HSE06 run on Ti2ZrHfAs2 (Cmcm) finished: volume = 17.3 Å³ per atom
rSCAN run on CaRuB (P4/nmm), neutral Ru vacancy, 24-atom cell finished: density of states within about 0.4 eV of the Fermi level = 0.533 states/eV per atom
PBEsol run on TaYO4(100) surface (I41md), 10.4 Å thick film finished: surface energy = 0.87 J/m²
PBEsol+D3(BJ) run on zinc-blende CdS (F-43m), Te substitutional on Cd (Te_Cd), substituted fraction x = 1/16 finished: calculated gap between filled and empty levels = 0.440 eV
r2SCAN run on Bi4Zr3Hf (Pmmn) finished: lattice constant a = 5.596 Å, lattice constant b = 11.19 Å, lattice constant c = 6.609 Å
HSEsol run on Pd2Ta(001) surface (I4/mmm), 16.7 Å thick film finished: work function = 5.34 eV
LDA run on Ga6NAs4Sb (Cm), neutral As vacancy (V_As) (site 4 of 4), 36-atom cell, μi = μi(pure element) (remark: doubtful: it includes the strain energy of another functional's geometry) finished: formation energy = 2.48 eV
PBEsol run on two-layer pseudowollastonite (CaSiO3), Mg substitutional on Ca (Mg_Ca) (site 2 of 2), substituted fraction x = 1/6 finished: substitution energy = 1.82 eV
v2-sregTM run on ZrSc2Mg2 (I4/mmm) finished: density of states within about 0.2 eV of the Fermi level = 0.884 states/eV per atom
r2SCAN run on CrTi2Zr2N5 (I4mm) (remark: not the ground state) finished: volume = 10.6 Å³ per atom
PBEsol+DMFT run on AlCoFe7Nb3 (P3m1), neutral Nb vacancy (V_Nb) (next to 12 Fe and 4 Nb), 36-atom host supercell (remark: not the ground state) finished: largest lasting moment of a d shell in the paramagnet = 1.119 μB, largest instantaneous moment of a d shell = 2.082 μB
HSE06 run on LaYPdCu (F-43m), (110) surface, 10.0 Å film (remark: doubtful: it includes the strain energy of another functional's geometry) finished: surface energy = 0.81 J/m²
HLE17 run on BiCa2As(110) surface (P4/mmm), 12.5 Å thick film finished: density of states within about 0.2 eV of the Fermi level = 0.562 states/eV per atom
LDA run on AgYS2(100) surface (C2/m), 13.0 Å thick film finished: ionization energy = 5.29 eV
r2SCAN run on double perovskite TaAlSr2O6, Pt substitutional on Al (Pt_Al), substituted fraction x = 1/4 finished: substitution energy = 9.10 eV
r2SCAN run on SnCuDy (P63mc) finished: volume = 22.0 Å³ per atom
r2SCAN run on IrBaO3(10-10) surface (P63mc), 4.9 Å thick film finished: work function = 2.62 eV
PET-OMAD-S (machine-learned potential) run on ZnPt2Ge2(11-20) surface (P-3m1), 8.6 Å thick film finished: surface energy = 0.88 J/m²
HSE06 run on HgZrS2 (R-3m) finished: calculated band gap = 0.54 eV
r2SCAN run on EuCrO4 (I41/amd), (110) surface, 5.2 Å film finished: magnetic moment = 1.17 μB per atom
PBEsol run on NiCaO3 (I4/mcm) (remark: doubtful) finished: formation energy = -1.64 eV per atom
HISS+SOC run on Sn3GaSc2, (001) film, thickness ≈ 8 Å, indices referred to the ordered cell, Zn substituted for the outermost Sn finished: work function = 3.19 eV
r2SCAN0 run on ZrSiO4 (I41/amd) finished: calculated widest gap near the Fermi level = 7.714 eV, calculated gap between filled and empty levels = 7.714 eV; vs observed: band gap 7.1 eV (estimate from synchrotron-excited luminescence spectra)
r2SCAN+SOC run on MoV3 (Fm-3m) finished: density of states within about 0.2 eV of the Fermi level = 1.402 states/eV per atom, mean Fermi velocity = 4.221 10⁵ m/s
r2SCAN run on Ga4PdSc (P21/m), Ge substitutional on Ga (Ge_Ga) (5-fold site), substituted fraction x = 1/16 finished: substitution energy = 0.56 eV
PET-OMat-S (machine-learned potential) run on TaVB4 (P6/mmm), (11-20) surface, 9.1 Å film finished: surface energy = 2.86 J/m²
HSEsol run on AlIrBaO6(11-20) surface (P312), 5.1 Å thick film finished: calculated band gap = 2.15 eV
r2SCAN run on ZnAu3Ba4 (Pmm2), Ga substitutional on Zn (Ga_Zn), substituted fraction x = 1/4 finished: density of states within about 0.4 eV of the Fermi level = 0.734 states/eV per atom
OFR2 run on ZrW2MoS8 (Cm) finished: density of states within about 0.4 eV of the Fermi level = 0.285 states/eV per atom
r2SCAN+rVV10+SOC run on MoTaSe4 (Pmma), sheet, 1-layer finished: density of states within about 0.2 eV of the Fermi level = 0.505 states/eV per atom
r2SCAN run on SnPb4Se2Te3(010) surface (Imm2), 12.6 Å thick film finished: calculated band gap = 1.21 eV
MACE-MPA-0 (machine-learned potential) run on Fe2NbTi3 (P4/mmm) finished: volume = 14.5 Å³ per atom